{"compound": "Li2MnF5", "space_group": "C2/c", "method": "DFT (PBE)", "D_calc [g/cc]": 3.05, "decomposition energy (negative if stable) [meV atom⁻¹]": -9, "E_coh per atom [eV atom⁻¹]": 4.33}
{"compound": "BiMnO₃", "space_group": "No. 161", "method": "r2SCAN meta-GGA", "net magnetization [Bohr magnetons per atom]": 0.80, "measured": "BiMnO3 (monoclinic distorted perovskite, C2/c): saturation moment per atom 0.784 μB (magnetization)"}
{"compound": "Heusler ErPd₂In", "method": "DFT (PBE)", "D_calc [g/cc]": 10.64, "decomposition energy (negative if stable) [meV atom⁻¹]": -34, "DOS(EF) [per eV per atom]": 0.49}
{"compound": "Tl3AlF6", "space_group": "C2/m", "method": "PBE0", "theoretical band gap Eg [eV]": 5.73}
{"compound": "ZnMnF4", "space_group": "I41md", "method": "r2SCAN meta-GGA", "maximum altermagnetic spin splitting [eV]": 0.20, "mean altermagnetic spin-splitting energy ⟨ΔE⟩ [eV]": 0.053, "stabilization energy of the best altermagnetic state over the best non-altermagnetic state [meV per magnetic atom]": 6.9}
{"compound": "KMnO₂", "space_group": "No. 63", "method": "r2SCAN+U+rVV10", "enthalpy of formation [eV atom⁻¹]": -1.96}
{"compound": "zircon-type NbBO₄", "method": "r2SCAN+U", "volume per atom [Å3/atom]": 8.9, "measured": "volume 8.81 Å³/atom (diffraction)"}
{"compound": "YCuAl", "space_group": "P-62m", "method": "DFT (PBE)", "D_calc [g/cc]": 5.16, "decomposition energy (negative if stable) [meV atom⁻¹]": -60, "E_coh per atom [eV atom⁻¹]": 4.19, "DOS(EF) [per eV per atom]": 0.66}
{"compound": "MnPtAs", "space_group": "Pmmn", "method": "r2SCAN meta-GGA", "D_calc [g/cc]": 10.76, "decomposition energy (negative if stable) [meV atom⁻¹]": 279, "E_coh per atom [eV atom⁻¹]": 4.28, "DOS(EF) [per eV per atom]": 0.38}
{"compound": "Ba₃CdTa₂O₉", "space_group": "No. 164", "method": "DD-r2SCANH with spin-orbit coupling", "theoretical band gap Eg [eV]": 5.88}
{"compound": "Cs2CrO4", "space_group": "Cmcm", "method": "r2SCAN meta-GGA", "D_calc [g/cc]": 3.96, "E_coh per atom [eV atom⁻¹]": 4.45, "measured": "Cs2CrO4 (Pnma): density 4.24 g/cm³"}
{"compound": "SrFe₂O₄", "space_group": "No. 216", "method": "r2SCAN+U", "largest local moment [Bohr magnetons]": 3.62, "μ_0M_s [T]": 0.00, "energy advantage of parallel spin alignment over the best alternative arrangement [meV per magnetic atom]": -458}
{"compound": "AgSrI", "space_group": "No. 62", "method": "HSE06 hybrid DFT", "theoretical Eg^dir [eV]": 0.69}
{"compound": "Cd2SnS4", "space_group": "Imma", "system": "compare: mixture", "method": "DFT (PBEsol)", "V0 (PBEsol) [Å3/atom]": 22.82, "formation energy calculated with the PBEsol functional [eV atom⁻¹]": -0.509}
{"compound": "Li₂MgHfO₄", "space_group": "No. 119", "method": "evGW0 from PBE", "lowest direct quasiparticle bandgap at the evGW₀ level [eV]": 6.59}
{"compound": "NaPd₃O₄", "space_group": "No. 223", "method": "DFT (PBE)", "enthalpy of formation [eV atom⁻¹]": -0.74}